DFT results

Crystal, Space group, System, Functional, Remark, Result, lab value
LaBiO₄, "P2₁/c, No. 14", -, r²SCAN+rVV10, -, bulk modulus 70 GPa, -
trirutile magnesium tantalate, -, compare: structure, RPBE, -, volume in RPBE 11.98 Å³ per atom; formation energy in RPBE -2.697 eV per atom, volume = 11.38 Å³/atom (diffraction)
As₃Se₂, "R3̄m, No. 166", -, rev-vdW-DF2, -, density 5.71 g/cm³; energy above competing phases 49 meV/atom; states at Fermi level 0.48 per eV per atom, -
tungsten oxytetrafluoride, "I4, No. 79", -, TASK, -, computed excess of the least direct gap over the band gap in TASK 0.11 eV, -
Ta3O6N, Cm, Mo on Ta's site, "the study of a defect (r²SCAN, against HSE06's band edges)", -, "defect's formation energy in mid-gap, under the growth that favours it 1.31 eV", -
PZT 50/50, "I4mm, No. 107", -, r2SCAN, -, density 7.94 g/cm³; energy above competing phases 31 meV/atom; cohesive energy 5.92 eV/atom, -
TiRuO₄, "Cmmm, No. 65", neutral O vacancy defect, r2SCAN, -, change of the net moment by a vacancy 0.01 μB, -
CaSi4O9, P-6c2, -, HSE06, -, computed least direct gap 6.58 eV, -
Ti2NbTl, Cmcm, (110) surface, r2SCAN, "on (110), with the saddle 0.65 eV below the gas", barrier to splitting gaseous H2O in r2SCAN 0.00 eV, -
Mg₂₄HgZn₄Ni₃O₃₂ (103) surface, "I4/mmm, No. 139", -, r²SCAN+U, may be polar, surface energy 1.58 J/m², -
europium(II) molybdate (213) surface, "I4₁/a, No. 88", -, r²SCAN+U+rVV10, -, surface energy 0.95 J/m², -
Bi2Se3, R-3m, -, LDA, -, density 8.00 g/cm³; energy above competing phases -65 meV/atom; states at Fermi level 0.00 per eV per atom, density = 7.7 g/cm³ (293 K)